- ordered Hf0.75Zr0.25O2 (space group C2/m), -3% (001) biaxial strain: r2SCANh calculated VBM–CBM gap 5.36 eV
- PtPdCo2 (space group C2/m): DFT (PBEsol) magnetic moment per atom 1.07 μB per atom
- CdSSe4 (space group Pmn21), uniaxial [100] strain of +1.6%, laterally clamped: DFT-LDA hole eff. mass (directional harmonic avg.) 0.433 m0
- calcium metaniobate (space group Pbcn), +1.5% (001) biaxial strain: DFT-LDA unit-cell parameter a 15.07 Å, b 5.723 Å, cell length c 5.097 Å, crystal density 4.863 g/cc, average nearest-neighbor distance ⟨dNN⟩ 1.907 Å, minimum first-shell distance around O 1.787 Å [experimental value: CaNb2O6 (Pbcn): a = 14.926, b = 5.752, c = 5.204 Å (diffraction, on the paper's own axes); unstrained CaNb2O6 (orthorhombic, Pbcn): density 4.78 g/cm³ (single crystal, X-ray density, X-ray diffraction)]
- nickel monosilicide (space group F-43m): BLYP density of states within about 0.2 eV of the Fermi energy 0.508 states/eV per atom, average electron speed at the Fermi level 8.014 10⁵ m/s, structural energy difference relative to the P213 form 316.1 meV/atom
- LaYAl2O6 (space group R32), -1% (10-10) biaxial strain: DFT (PBEsol) mean in-plane normal stress in the tension-positive convention -4.228 GPa
- Y3BiO4Se2 (space group Amm2), -1% biaxial strain in the (010) plane: r2SCAN meta-GGA hole eff. mass (directional harmonic avg.) 0.654 m0, strain energy 2.250 meV/atom, mean in-plane normal stress in the tension-positive convention -1.863 GPa
- ordered LaAg2Mg0.5Cd0.5 (space group P4/mmm): optB88-vdW formation energy from the elements -0.29 eV atom⁻¹
- Mn3SnP (space group R-3m): DFT (PBE) density of states within about 0.4 eV of the Fermi energy 0.582 states/eV per atom, maximum spin magnetic moment on a single atom 2.671 Bohr magnetons
- CsRbSr2Cl6 (space group Amm2), -1% biaxial strain in the (001) plane: r2SCAN meta-GGA unit-cell parameter a 10.71 Å, b 4.285 Å, cell length c 14.44 Å, crystal density 3.039 g/cc, average nearest-neighbor distance ⟨dNN⟩ 2.977 Å, minimum first-shell distance around Sr 2.846 Å
- Co4B3 (space group C2/c), at 5 gigapascals: DFT (PBEsol) (remark: doubtful: the average over energy may be far from the value at the Fermi level itself, and can even change the other way) density of states within about 0.4 eV of the Fermi energy 0.908 states/eV per atom
- Pb2LaNbO6 (space group Pmm2), -1% [001] uniaxial strain: DFT (PBE) strain energy 0.197 meV/atom, tension-positive uniaxial stress -0.344 GPa